First-principles data

Compound  Space group  Case  measured  Functional  Cell volume per atom [Å³/atom]
K1 La1 O6 Ti2  Imm2  -  -  BEEF-vdW  12
ottemannite tin sesquisulfide  -  ε_biax = -1% in the (001) plane  unstrained Sn2S3 (Pnma): volume 23.28 Å³/atom (diffraction)  LDA  22
C1 Si7  Pmm2  [100] axis strained uniaxially by -2.4%  -  GFN1-xTB (tight binding)  19
PbSn3Te4  Cmmm  -  -  MACE-MPA-0 (machine-learned potential)  33